tetragonal AlGa4N4As in I-4m2, No. 119 by r²SCAN → atomic volume 13 Å3/atom
monoclinic copper germanium sulphide by HSE06 → atomic volume 19 Å3/atom
orthorhombic Mg-Al compound MgAl3 in Fmmm, No. 69 by PET-OMat-S (machine-learned potential) → atomic volume 18 Å3/atom
rhombohedral Rh-Pd compound RhPd in R-3m, No. 166 by HSE06 → atomic volume 14 Å3/atom
monoclinic Al3InAsSb3 in Cm, No. 8, pressure: 3 GPa by r²SCAN+D3(BJ) → atomic volume 27 Å3/atom
tetragonal silicon(IV) oxide in I-4, No. 82 by PET-OMAD-S (machine-learned potential) → atomic volume 16 Å3/atom [measured: SiO2 (P3121): volume = 12.58 Å³/atom (diffraction)]
trigonal CsGeSbI6 in P312, No. 149, pressure: 2 GPa by r²SCAN → atomic volume 43 Å3/atom
trigonal Ga5InP5Sb in P3m1, No. 156 by GFN1-xTB (tight binding) → atomic volume 24 Å3/atom
Cs3RbPd2Se4 in C2 by PBEsol → atomic volume 31 Å3/atom
hexagonal NaAgLiSb (sodium silver lithium antimonide) in P6_3mc, No. 186, +1% equibiaxial strain in (0001) by AM05 → atomic volume 22 Å3/atom
MgCd2O3 in Cc by WC → atomic volume 15 Å3/atom
tetragonal Ag-Cu compound AgCu in P4/nmm, No. 129 by PET-OMAD-S (machine-learned potential) → atomic volume 14 Å3/atom
trigonal AlSiCN in P3m1, No. 156 by SCAN → atomic volume 10 Å3/atom
monoclinic Mo-Ag compound Mo3Ag in P2/m, No. 10 by r²SCAN → atomic volume 16 Å3/atom
wurtzite ZnO in P63mc, -0.5% uniaxial strain along [1-100] by optB88-vdW → atomic volume 12 Å3/atom [measured: unstrained ZnO (P63mc): volume = 11.80 Å³/atom (diffraction)]
orthorhombic KLaTi2O6 (potassium lanthanum titanium oxide) in Imm2, No. 44 by LC-ωPBE → atomic volume 12 Å3/atom
tetragonal TiNiSi2 (titanium nickel silicide) in P4/nmm, No. 129 by r²SCAN-L → atomic volume 13 Å3/atom
monoclinic molybdenum diarsenide in C2/m, No. 12 by PET-MAD-S 1.6 (machine-learned potential) → atomic volume 17 Å3/atom [measured: MoAs2 (C2): volume = 16.77 Å³/atom (diffraction)]
rhombohedral vanadium(IV) selenide in R-3m, No. 166 by vdW-DF2 → atomic volume 24 Å3/atom
GaIn3P3Sb in Cm by r²SCAN → atomic volume 26 Å3/atom
RuCo5 in Cmmm by r²SCAN → atomic volume 12 Å3/atom
Ta2NbVN4 in Pmm2 by PET-OMat-S (machine-learned potential) → atomic volume 10 Å3/atom
trigonal Sn2Ge3C in P3m1, No. 156, +1.2% equibiaxial strain in (10-10) by HSE06 → atomic volume 23 Å3/atom
L12 Pd3Ti in Pm-3m, No. 221, +3% axial strain in the [111] direction by MEAM (force field) → atomic volume 15 Å3/atom [measured: unstrained Pd3Ti (Pm-3m): volume = 13.94 Å³/atom (diffraction)]